DFT results

gallium selenide (P63/mmc) / PBE+D4 / atomic volume 20 Å^3/atom; vs experiment: GaSe (P-6m2): volume = 24.14 Å³/atom (diffraction)
LiAgNb2O6 (R3), +3.6% biaxial strain in the (0001) plane / GLLB-SC (remark: doubtful) / conduction-band effective mass 2.12 m_0